Simulation summary

With hybrid DFT (HSE06), we obtain for monoclinic La$_{2}$Fe$_{2}$Al$_{2}$C (C2/m) (ε$_{biax}$ = -0.8% in the (001) plane) (remark: without LO-TO splitting) a top zone-centre optical mode of 796 cm-1.

In the lab, NiAsSe (jolliffeite, Pa-3) shows a density of 7.1 g/cm³. Calculations on NiAsSe (Pmn21) with DFT (r2SCAN) yield a unit-cell parameter a of 3.656 Å, a unit-cell edge length b of 4.834 Å, a c of 5.812 Å, a crystallographic density D$_{x}$ of 6.874 g/cm3 and a nearest-neighbor distance averaged over all atoms of 2.385 Å.

Calculations on NaRuF6 (R-3) with DFT-PBEsol (remark: doubtful: two programs disagree under PBEsol) yield a V/N of 16.7 Å³/atom.

Calculations on WRu (Pm-3m) (on the lattice of TiRu) with DFT-PBEsol (remark: doubtful) yield a largest local magnetic moment (spin contribution) of 0.372 μ_B.

With EAM (force field), we obtain for cubic AgAl$_{7}$ (Fm$\bar{3}$m) an isotropic shear modulus μ (Hill approximation) of 26.65 GPa, a polycrystalline Young's modulus (Hill) of 72.63 GPa, a C11 of 116.6 GPa, a C12 of 73.93 GPa, a C44 of 30.92 GPa and a ν$_{VRH}$ of 0.363.

Calculations on cubic RhPtSi (F$\bar{4}$3m) with PBEsol+DMFT yield a highest long-lived on-site d-electron moment in the paramagnetic (PM) phase of 0.008 μ_B, a largest instantaneous d-shell moment m$_{inst}$ of 1.161 μ_B and a QP mass enhancement of 1.057.

With DFT (r2SCAN), we obtain for Pt3Mg (Cmmm) an electron-phonon coupling constant λ of 0.294 and a mean free path of electrons at 300 K of 10.52 nm.

With hybrid DFT (HSE06), we obtain for monoclinic Tl$_{3}$In$_{2}$Cl$_{2}$Br$_{3}$ (Cm) (ε$_{biax}$ = +1.2% in the (001) plane) a lowest q = 0 optical phonon frequency ν$_{opt}$ (minus sign if imaginary) of 22.46 cm-1.

Calculations on monoclinic CsGaTe$_{2}$ (C2) with DFT-PBEsol yield a unit-cell parameter a of 13.57 Å, a unit-cell edge length b of 7.949 Å, a c of 6.840 Å, a crystallographic density D$_{x}$ of 4.168 g/cm3, a nearest-neighbor distance averaged over all atoms of 2.906 Å and a lattice parameter β (conventional cell) of 98.46 °.

Experiment gives MgTe (F-43m) a band gap of 3.5 eV (quoted in the Experimental column of Table 1). With evGW@r2SCAN, we obtain for tetragonal magnesium telluride (MgTe) (P4$_{2}$/mnm) a calculated minimum direct energy gap of 4.412 eV.

With DFT (r2SCAN), we obtain for B2 RhZn (keeping the RhAl lattice) a ρ(300 K) of 4.4 uOhm cm.

With DFT (r2SCAN), we obtain for PtB (C2/m) a D(E) averaged from about 0.4 eV below to about 0.4 eV above E$_{F}$ of 0.262 states/eV per atom.

When unstrained BP (zinc blende, F-43m) is measured, the highest zone-centre phonon is 794 cm⁻¹ (300 K, Raman scattering). Calculations on wurtzite boron phosphide (P6$_{3}$mc) (+0.8% [11$\bar{2}$0] uniaxial strain) with DFT (r2SCAN) (remark: without LO-TO splitting) yield a top zone-centre optical mode of 814 cm-1.

With MACE-MPA-0 (machine-learned potential), we obtain for monoclinic AlGaSTe$_{2}$ (Cc) an isotropic shear modulus μ (Hill approximation) of 14.78 GPa, a polycrystalline Young's modulus (Hill) of 36.39 GPa, a highest Gamma-point phonon wavenumber of the calculated cell of 441.4 cm-1, a ΔE$_{mix}$ vs. Imm2 Ga$_{2}$STe$_{2}$ and Imm2 Al$_{2}$STe$_{2}$ of 2.573 meV per atom, a ν$_{VRH}$ of 0.231 and a longitudinal sound speed in the polycrystalline material of 3.160 km s⁻¹.

Calculations on cubic Hf$_{3}$Si (Pm$\bar{3}$m) (keeping the Ti$_{3}$Si lattice) with DFT (r2SCAN) yield a calculated bandgap energy of 0.00 eV.

With DFT-PBEsol, we obtain for rhombohedral RbBiTe$_{2}$ (R$\bar{3}$m) (remark: without LO-TO splitting) a top zone-centre optical mode of 129 cm-1.

With DFT-PBEsol, we obtain for BaIr2Sb2 (I4/mmm) a V/N of 24.1 Å³/atom.

Calculations on monoclinic BaCdSn$_{2}$Te$_{4}$ (P2/m) with PET-OMAD-S (machine-learned potential) yield a formation energy of -0.57 eV per atom.

With AM05, we obtain for tetragonal TiMo$_{7}$ (P4/mmm) a D(E) averaged from about 0.2 eV below to about 0.2 eV above E$_{F}$ of 0.491 states/eV per atom.

With mBEEF, we obtain for RhPtAl2 (Pmmm) a D(E) averaged from about 0.2 eV below to about 0.2 eV above E$_{F}$ of 0.258 states/eV per atom and a ⟨v$_{F}$⟩ of 8.335 10⁵ m/s.

With r2SCAN+D4, we obtain for tetragonal Cs$_{2}$TeF$_{4}$Cl$_{2}$ (I4/mmm) a V/N of 30.5 Å³/atom.

Calculations on trigonal HgAlTeI (P3m1) with DFT-PBEsol (remark: doubtful: it relaxed to a cell whose proportions differ from the given one's by over 8%) yield a Θ$_{D}$ (elastic) of 126.2 K.

In experiments on ZrRh (Pnma), the volume is 19.66 Å³/atom (diffraction). Calculations on orthorhombic ZrRh (Pnma) with hybrid DFT (HSE06) yield a V/N of 17.9 Å³/atom.

With DFT-PBEsol, we obtain for triclinic Ga$_{3}$As$_{3}$Te$_{4}$Se$_{2}$ (P$\bar{1}$) a crystallographic density D$_{x}$ of 6.379 g/cm3, a nearest-neighbor distance averaged over all atoms of 2.818 Å, a unit-cell parameter a of 7.040 Å, a unit-cell edge length b of 7.049 Å, a c of 7.070 Å and an average distance from the As site to its 6 nearest neighbors of 2.864 Å.